CdAs [Pbca] was studied in PET-OMat-S (machine-learned potential), where its atomic volume equals 24.9 A^3/atom.
Sc₃In [Pm3̄m] was studied in PET-MAD-S 1.6 (machine-learned potential), where its atomic volume equals 23.2 A^3/atom. In the lab, Sc3In (P63/mmc) shows a volume of 23.13 Å³/atom (diffraction).
Within r²SCAN, Si3Ge [P-4m2] is found to have an atomic volume of 20.8 A^3/atom.
Ni₃Fe [I4/mmm] was studied in LDA, where its atomic volume equals 10.2 A^3/atom. As measured, Ni3Fe (Pm-3m) has a volume of 11.14 Å³/atom (diffraction).